DFT (PBE) predicts that Rh₂Al₅ in #194 has a density of states within about 0.4 eV of the Fermi level of 0.181 states/eV per atom.

DFT-LDA gives MgCdS₂ in #160 (remark: doubtful: it includes the strain energy of another functional's geometry) a formation energy of -1.05 eV/atom.

DFT-LDA gives rubidium graphite(10-10) in #191 (8.6 Å film) (remark: doubtful: it includes the strain energy of another functional's geometry) a surface energy of 3.02 J/m2.

rev-vdW-DF2 gives lithium substituting for silver (Li_Ag) in AgCuAl₂ in #99 (12.5% Li) a density of states within about 0.4 eV of the Fermi level of 0.338 states/eV per atom.

DFT (PBE) gives a neutral O vacancy (site 4 of 4) in Hf2ZrTiO8 in Cmm2 (24-atom cell, from the pure elements) a formation energy of 6.23 eV.

optB88-vdW gives Hf₂ZrTiTe₈ in #10 a formation energy of -0.85 eV/atom.

rev-vdW-DF2 gives the (001) surface of HfTiN2 in Pmmn (12.5 Å film) a work function of 3.73 eV.

optB88-vdW predicts that GeSi₅(11-20) in #156 (5.9 Å film, hydrogen-capped) has an ionization potential of 5.04 eV.

As measured, PtP2 (Pa-3) has a = 5.69 Å (C2 (pyrite type), diffraction) and a density of 9.238 g/cm³ (300 K). DFT (PBEsol) gives pyrite-type platinum diphosphide in #205 a lattice constant a of 5.694 Å, a density of 9.248 g/cm³, a mean distance to the nearest neighbour of 2.254 Å and a shortest distance between two atoms of 2.186 Å.

PBE+D3(BJ) predicts that arsenic substituting for sulfur (As_S) (site 1 of 2) in molybdenum sulfide selenide in #164 (1 in 12) has a lattice constant a of 3.221 Å, a lattice constant c of 24.58 Å, a mean distance from the doped site to its 3 nearest neighbours of 2.528 Å and a change in volume per atom of -0.218 %.

HSE06@PBE gives KCaCO₃F(11-20) in #187 (12.9 Å film) a calculated band gap of 5.64 eV.

Measurements on AgCl (Fm-3m) find a volume of 21.33 Å³/atom (diffraction). r2SCAN meta-GGA predicts that B1 silver(I) chloride has a volume of 21.3 Å³/atom.

HSE03 predicts that SnGe₄SeTe₄(11-20) in #160 (4.2 Å film) has a calculated band gap of 1.16 eV.

BLYP predicts that La3YAl4O12 in Im-3m has an electron effective mass of 0.64 m_e.

DFT (PBEsol) predicts that CuZnO₂ in #51 has a volume of 12.7 Å³/atom.

rev-vdW-DF2 gives Li4Sc2TaNbS8 in C2/m (remark: doubtful: it includes the strain energy of another functional's geometry) an energy of mixing from Li2ScTaS4 and Li2ScNbS4 in the P2/m structure of -1.998 meV/atom.